Computed values

| compound | symmetry | system | functional | volume [Å³/atom] | lab value |
|---|---|---|---|---|---|
| Nb<sub>7</sub>Pt | I4/mmm | - | vdW-DF3-opt1 | 17.2 | - |
| sodium aurate | C2/m | - | r²SCAN | 13.3 | - |
| LaAsS<sub>4</sub> | I4<sub>1</sub>/a | - | r²SCAN | 23.7 | - |
| antimony | Im-3m | - | GGA-PBEsol | 25.9 | Sb (R-3m): volume = 30.20 Å³/atom (diffraction) |
| cubic perovskite potassium manganese chloride | - | - | PBEsol+U | 25.1 | - |
| SnSi<sub>5</sub> | R32 | - | PET-OMat-S (machine-learned potential) | 22.5 | - |
| Hf<sub>2</sub>PdNi<sub>3</sub>Al<sub>2</sub> | P3m1 | uniaxially strained by -1% along [11-20] | GGA-PBEsol | 14.6 | - |
| Co7Al | Fm-3m | - | AM05 | 10.5 | - |
| C<sub>7</sub>H<sub>4</sub>NiO<sub>2</sub>S<sub>7</sub> | C2/c | under 4 GPa | HSE06+D3(BJ) | 12.4 | C7H4NiO2S7 (C2/c) at ambient pressure: volume = 15.38 Å³/atom (diffraction) |
| Co<sub>3</sub>IrGe<sub>4</sub> | C2/m | - | r2SCAN+rVV10 | 13.6 | - |
| Pt<sub>3</sub>Ag<sub>7</sub> | C2/m | - | PET-OMAD-S (machine-learned potential) | 16.0 | - |
| ScTaS<sub>4</sub> | P2/m | - | LDA | 19.2 | - |
| RaAgSF | P4/nmm | uniaxially strained by +1.5% along [001] | r²SCAN | 22.5 | - |
| hexagonal tungsten disilicide | - | uniaxially strained by +2% along [0001] | PET-OMat-S (machine-learned potential) | 13.7 | unstrained WSi2 (I4/mmm): volume = 13.48 Å³/atom (diffraction) |
| MgPb<sub>4</sub>S<sub>3</sub>Se<sub>2</sub> | R3m | - | r²SCAN | 33.1 | - |
| GdRhGa | P-62m | - | GGA-PBEsol | 18.7 | - |
| NbGeO<sub>4</sub> | Cmmm | (001) in-plane biaxial strain of -1% | GGA-PBEsol | 10.4 | - |
| Au<sub>2</sub>Se | Pn-3m | - | HSE | 28.7 | - |
| GeSeS | P4/mbm | - | SevenNet-l3i5 (machine-learned potential) | 21.9 | - |
| Y<sub>2</sub>ZnIn | Fm-3m | - | PET-MAD-S 1.6 (machine-learned potential) | 24.6 | - |
| La<sub>3</sub>Te<sub>4</sub> | R-3m | - | optPBE-vdW | 38.9 | La3Te4 (I-43d): volume = 31.88 Å³/atom (diffraction) |
| C<sub>6</sub>H<sub>8</sub>As<sub>2</sub>O<sub>4</sub> | P2<sub>1</sub>/c | - | r2SCAN+D3(BJ) | 10.8 | - |
| Nb<sub>2</sub>CoAl<sub>4</sub> | Cm | ↑↓↑↓ spin stacking of (010) planes | r²SCAN | 15.4 | - |
| TaWMo<sub>4</sub>RhIr | Pmm2 | - | GGA-PBEsol | 15.3 | - |